First-principles data

crystal & space group & case & theory & remark & calculated smallest direct gap [eV] & measured \\
\hline
La2Lu2N3F3 & Pm, #6 & -1% biaxial strain in the (001) plane & HSEsol & - & 3.019 & - \\
InGaAl2Se6 & Cm & - & PBE+D3 & - & 0.708 & - \\
ordered In0.4Ga0.6N & R3m, #160 & - & DFT (r2SCAN) & - & 0.513 & In0.4Ga0.6N (alloy, P63mc): band gap = 2.05 eV (film, optical transmission) \\
ordered Mg0.5Cd0.5Cl2 & - & free-standing 2D crystal & DFT-PBEsol & - & 4.271 & - \\
KMgAs & P4/nmm & - & GW (G0W0@PBE) & - & 1.662 & - \\
WSTe & P-6m2, #187 & - & DFT (LDA) & doubtful: the gap is so narrow that the bands may be crossed or inverted & 0.261 & - \\
LuYAl2O6 & P4/mmm, #123 & at 8 GPa & DFT (LDA) & - & 3.543 & - \\
BaCaYTaO6 & F-43m, #216 & - & DFT-PBE & - & 3.373 & - \\
Sn3S2Se4 & P-3m1, #164 & - & r²SCAN+D3(BJ)+SOC & - & 1.206 & - \\
ordered GaSb0.25As0.75 & P-43m, #215 & on the lattice of In4SbAs3 & r²SCANh & doubtful: the run may have ended in a false, metastable or unconverged electronic or spin state & 0.214 & GaSb0.25As0.75 (alloy, F-43m): band gap = 1.08 eV (film, 300 K, photoemission) \\
GaAl2P2As & Cm, #8 & - & HSE06@PBE & - & 2.310 & - \\
Al2NP & P3m1, #156 & - & HSE06+D3(BJ) & - & 0.227 & - \\
cubic Si3N4 & - & - & PBE0@PBE & - & 5.450 & band gap = 4.8 eV (c (cubic)) \\
Sn2GeSiO8 & R3m & - & HSE06@PBE & - & 4.402 & - \\
ordered In0.5Al0.5Sb & F-43m, #216 & - & HSE06@PBE & - & 1.157 & - \\
TiO2 & P42/nmc, #137 & - & DFT-PBE & - & 2.485 & TiO2 (anatase, I41/amd): smallest direct gap = 3.5 eV \\